## Pb2InNbO6 in Amm2
HSE06@PBE results
calculated band gap: 3.92 eV

## WMoO6 in P4mm, no. 99, biaxially strained by -2% in the (001) plane
MACE-MPA-0 (machine-learned potential) results
strain energy per atom: 13.23 meV per atom
half-trace of the in-plane stress tensor (compression negative): -7.119 GPa

## Ge4SSe2Te in Pm, -1.5% uniaxial strain along [100]
PBE0@PBE results
calculated minimum vertical band gap: 1.823 eV

## WMoSiN in Pmm2, +3% uniaxial strain along [010], other dimensions held
PBE results
calculated band gap: 0.00 eV

## TeO2 in P43212
PBEsol results
ΔE relative to P41212: 0.01 meV per atom

## Sn2ZrTiO6 in P4mm, no. 99
GW (G0W0 from PBE) results
remark: doubtful: the step to a band edge, which was taken from another method's bands, may not hold here
calculated band gap: 2.90 eV

## 6H-SiC in P63mc, started as P63mc (form 2)
RPBE results
calculated minimum vertical band gap: 3.237 eV
experiment: SiC (cubic, F-43m): smallest direct gap 6.0 eV (300 K)

## VNbO4 in Cmmm, +2% biaxial strain in the (010) plane
PBEsol results
a-axis length: 6.700 Å
cell parameter along the b axis: 6.600 Å
unit-cell edge length c: 3.013 Å
theoretical density: 5.181 g/cm^3
mean NN distance: 1.991 Å
shortest O nearest-neighbour distance: 1.977 Å

## LaHg2 in P6/mmm, no. 191
CHGNet 0.3.0 (machine-learned potential) results
mean atomic volume: 27.3 Å³/atom
experiment: volume 25.83 Å³/atom (diffraction)

## Pb3C2Ge in Pm, no. 6
PBE results
remark: doubtful: the result may have an error that comes from the set-up or the analysis
mean distance between the Pb site and its first-shell neighbors: 2.410 Å

## AuAsP2Se7 in C2
PBE results
electron effective mass m*: 0.40 m₀

## PdNiGe2 in Pmc21
LDA results
a-axis length: 3.465 Å
cell parameter along the b axis: 5.947 Å
unit-cell edge length c: 5.467 Å
theoretical density: 9.150 g/cm^3
mean NN distance: 2.368 Å

## ScInO3 in R32, no. 155
LDA results
calculated band gap: 2.86 eV

## Hf2ZrTiO8 in P2, no. 3, +0.8% uniaxial deformation along [001]
PBE results
a-axis length: 5.593 Å
cell parameter along the b axis: 5.588 Å
unit-cell edge length c: 5.969 Å
theoretical density: 6.317 g/cm^3
mean NN distance: 2.018 Å
shortest O nearest-neighbour distance: 1.971 Å

## MnPtNi in P3m1, no. 156
PBE results
remark: not the ground state
density of states N(E) averaged over approximately EF ± 0.2 eV: 1.241 states/eV per atom
average Fermi velocity: 2.973 10⁵ m/s
spin polarization around the Fermi energy: -5.73 %
largest single-site spin moment (m_max): 3.221 μB

## A7 antimony
LDA results
mean atomic volume: 29.2 Å³/atom
experiment: volume 30.21 Å³/atom (299 K, diffraction)

## NbWSe3S, two-dimensional crystal, ε_biax = +0.8% in plane
PBE results
density of states N(E) averaged over approximately EF ± 0.2 eV: 0.582 states/eV per atom

## TiGeSi in Fdd2, no. 43, biaxially strained by +1.6% in the (001) plane
r2SCAN results
density of states N(E) averaged over approximately EF ± 0.2 eV: 0.349 states/eV per atom

## NiAs-type SnCu, -4.5% uniaxial deformation along [0001]
PBEsol results
remark: doubtful
strain energy per atom: 19.16 meV per atom

## GeBiGa3Te7 in P3m1, no. 156, biaxially strained by -0.75% in the (0001) plane
r2SCAN+rVV10 results
strain energy per atom: 0.922 meV per atom
half-trace of the in-plane stress tensor (compression negative): -0.719 GPa

## Tl5GaBi6 in I4/mmm
PBEsol results
remark: doubtful
density of states N(E) averaged over approximately EF ± 0.4 eV: 0.525 states/eV per atom

## rock-salt lithium fluoride, +1% uniaxial deformation along [001]
PBEsol+D3 results
calculated band gap: 9.15 eV
experiment: unstrained LiF (Fm-3m): band gap 14.4 eV

## NbWV2O8 in Cmm2, -1.2% biaxial strain in the (100) plane
SevenNet-0 (machine-learned potential) results
remark: doubtful: it relaxed to a cell whose proportions differ from the given one's by over 8%
mean atomic volume: 11.4 Å³/atom

## InGaPAs in Cm, no. 8, +1.5% uniaxial deformation along [010]
PBE0@PBE results
calculated band gap: 1.76 eV

## TiNb2N3 in C2/m, no. 12
PBE results
ΔHf: -1.23 eV atom⁻¹

## Ge9Sn2Si in Cm, no. 8
GFN1-xTB (tight binding) results
mean atomic volume: 25.2 Å³/atom

## GaAs, sheet
PBE+D3(BJ) results
remark: doubtful
density of states N(E) averaged over approximately EF ± 0.2 eV: 0.104 states/eV per atom

## La2BiAl3O9 in Cmmm, no. 65
PBE results
frequency of the lowest Γ-point optical mode (negative values denote imaginary frequencies): -95.46 cm^-1

## V2Mo4FeNi6 in R-3m, no. 166
PBE results
ΔHf: -0.06 eV atom⁻¹

## PtTa4C4Sn in P3m1, no. 156, at 1.5 GPa
PBEsol results
ΔV/V: -0.829 %

## CaSrHf2O6 in P4/mmm, no. 123
PBEsol results
mean atomic volume: 13.6 Å³/atom

## Pt2PdNiSi4 in Pm, no. 6
LAK results
calculated band gap: 0.00 eV